First-principles data

Formula & Symmetry & Case & Functional & Remark & Mean atomic volume [Å^3/atom] & measured \\
\hline
In$_{4}$AlPSb$_{4}$ & R3m, #160 & - & PBEsol & - & 31.6 & - \\
Hf3Ti2In3 & Immm & - & PBEsol & - & 19.9 & - \\
UFeAl & P$\bar{6}$2m, #189 & - & PBEsol & - & 15.7 & - \\
MnCo2Pb & Fm-3m & +0.75% uniaxial strain along [001] & MS-B86bl & - & 14.0 & - \\
ordered BaIn$_{2.5}$Al$_{1.5}$ & P$\bar{4}$m2, #115 & -1.5% biaxial strain in the (001) plane & r2SCAN & - & 26.9 & - \\
LiCN & Pnma & - & HSE06 & - & 17.8 & volume = 17.69 Å³/atom (diffraction) \\
La$_{2}$PbZrO$_{6}$ & R3, #146 & - & SevenNet-0 (machine-learned potential) & - & 16.9 & - \\
Li$_{3}$CdSc$_{8}$Ni$_{4}$ & I4/mmm, #139 & - & PET-OMat-S (machine-learned potential) & - & 18.8 & - \\
Fe$_{3}$Zn & Immm, #71 & - & optPBE-vdW & - & 12.2 & - \\
ordered PbGe$_{0.4}$Sn$_{0.6}$ & Imm2, #44 & -1% biaxial strain in the (010) plane & r2SCAN & - & 35.5 & - \\
high-temperature V3O5 & C2/c & at 5 GPa & r2SCAN & - & 9.9 & V3O5 (C2/c) at ambient pressure: volume = 10.17 Å³/atom (diffraction) \\
Sn$_{2}$W$_{2}$S$_{3}$Se$_{5}$ & P3m1, #156 & - & rev-vdW-DF2 & - & 22.2 & - \\
Ta3MoN2 & P3m1 & -1.5% biaxial strain in the (0001) plane & HSE06 & - & 12.8 & - \\
LiNbOsSn & F$\bar{4}$3m, #216 & - & PBEsol & - & 15.6 & - \\
LaY$_{3}$Ag$_{2}$ & P4/mmm, #123 & +1.2% uniaxial strain along [110] & HSE06 & - & 28.5 & - \\
WTi3O8 & Immm & - & PBEsol & doubtful & 10.6 & - \\
Nb$_{4}$Co$_{3}$Ni$_{3}$Cu$_{2}$ & Pm, #6 & -0.8% biaxial strain in the (001) plane & PET-MAD-S 1.6 (machine-learned potential) & - & 12.7 & - \\
PtIr$_{5}$Al$_{6}$ & Cmmm, #65 & - & r2SCAN & - & 13.6 & - \\
In$_{3}$Al$_{2}$Sb$_{3}$As$_{2}$ & Cm, #8 & +2% biaxial strain in the (001) plane & PBEsol & - & 30.2 & - \\
TaB$_{2}$F$_{8}$ & C2/m, #12 & - & r²SCAN+D3(BJ) & - & 13.3 & - \\
Si$_{9}$C$_{7}$ & P3m1, #156 & - & rev-vdW-DF2 & - & 11.6 & - \\
In2Sc3Ga2P7 & I4mm & - & r2SCAN & - & 19.1 & - \\
Re$_{3}$S$_{4}$Te$_{2}$ & P3m1, #156 & - & SCAN+rVV10 & - & 20.7 & - \\
bismuth tungsten oxide & C2/m, #12 & -4.5% uniaxial strain along [010] & PBEsol & - & 13.6 & unstrained Bi2WO6 (C2/m): volume = 14.40 Å³/atom (diffraction) \\
Ag2CdGeSe3Te & Cm & - & SOGGA & - & 26.6 & - \\
InSiTe3 & P-31m & +0.5% biaxial strain in the (0001) plane & HSE06+D3 & - & 31.6 & - \\
YScAu$_{2}$Cd$_{2}$ & P4/mmm, #123 & +3% biaxial strain in the (110) plane & SevenNet-0 (machine-learned potential) & - & 22.2 & - \\
ZrMoSi & Pnma, #62 & -1% biaxial strain in the (100) plane & GAM & - & 16.0 & - \\
CuPt-ordered InAs$_{0.5}$Sb$_{0.5}$ & - & at 4 GPa & MACE-MPA-0 (machine-learned potential) & - & 30.5 & - \\
Cs2LiVI6 & P-3m1 & +2% uniaxial strain along [0001] & PBEsol & - & 38.2 & - \\
Ag$_{4}$WO$_{5}$ & I4/m, #87 & +1% biaxial strain in the (001) plane & r2SCAN & - & 14.0 & - \\
lanthanum orthovanadate & I4$_{1}$/a, #88 & - & r2SCAN & - & 13.5 & LaVO4 (P21/c): volume = 13.91 Å³/atom (diffraction) \\